Computed values

Calculations on Cd3Ga3Te2SeI3 (P31m, trigonal) with HSE06+D3 yield an average volume per atom of 33 Å^3/atom. Calculations on Cu6AsN (Fm-3m, cubic) with PET-OMAD-S (machine-learned potential) yield an average volume per atom of 18 Å^3/atom. Calculations on ordered Sn0.25Si0.75 (P3m1, trigonal) (at 1 GPa) with r2SCAN meta-GGA yield an average volume per atom of 23 Å^3/atom. In experiments on unstrained BaSi2 (P-3m1), the volume is 25.20 Å³/atom (diffraction). Calculations on trigonal BaSi2 (P-3m1, trigonal) (-0.8% strain applied along the [11-20] axis) with r2SCAN meta-GGA yield an average volume per atom of 25 Å^3/atom.